Simulation summary

| Formula | Symmetry | System | Method | Remark | Result | observed |
|---|---|---|---|---|---|---|
| rock-salt scandium monoselenide | - | iodine dopant on a selenium site (I_Se), 1 in every 16 substituted | r2SCAN+SOC | - | density of states N(E) averaged over approximately E_F ± 0.4 eV 0.632 states/eV per atom | - |
| AuPdLa2Mg4 | Amm2 | neutral missing magnesium atom (v_Mg) (next to 2 Au, 5 La, 4 Mg and 1 Pd), 32-atom cell, μ_i = μ_i(pure element) | DFT-HSE06 | doubtful: it includes the strain energy of another functional's geometry | defect formation energy 1.55 eV | - |
| Pt2CoGe4 | C2/m | - | DFT-r2SCAN | - | heat of formation -0.27 eV/atom | - |
| NaLi2CrO4 | I-42m | - | PET-OMat-S (machine-learned potential) | without LO-TO splitting | highest phonon wavenumber at q = 0 (without LO–TO splitting) 777 1/cm | - |
| digallium pentatelluride | I4/m | beryllium dopant on a tellurium site (Be_Te) (4-fold site), 1 in every 20 substituted | DFT-HSE06 | - | calculated largest E_g near the Fermi energy 1.467 eV; calculated E_LUMO − E_HOMO 1.467 eV | Ga2Te5 (I4/m): smallest direct gap 1.36 eV (film, optical absorption corrected for scattering) |
| (11-20)-oriented Al5As3Sb2 surface | R3m | film thickness 8.3 Å | HISS+SOC | - | E_vac − E_CBM 4.03 eV | - |
| (10-10)-oriented AlTaZrC surface | P6_3mc | film thickness 13.7 Å | DFT-HSE06 | - | WF 3.93 eV | - |
| (110)-oriented Zn2HfSc surface | P4/mmm | film thickness 4.6 Å | optB88-vdW | - | WF 3.16 eV | - |
| CrAsSe | P213 | - | HSE12 | - | total magnetic moment per atom 1.00 Bohr magnetons per atom | - |
| (100)-oriented MnYGe surface | P4/nmm | film thickness 11.8 Å | DFT-r2SCAN | - | total magnetic moment per atom 1.10 Bohr magnetons per atom | - |
| TaNbWCo9 | Amm2 | neutral Ta-on-Co antisite (next to 8 Co, 2 Nb, 1 Ta and 1 W), 24-atom cell | TM | - | density of states N(E) averaged over approximately E_F ± 0.4 eV 0.833 states/eV per atom | - |
| 4H-zinc sulfide | - | tungsten dopant on a zinc site (W_Zn) (site 1 of 2), 1 in every 16 substituted | r2SCAN+SOC | - | substitution energy E_sub 4.72 eV | - |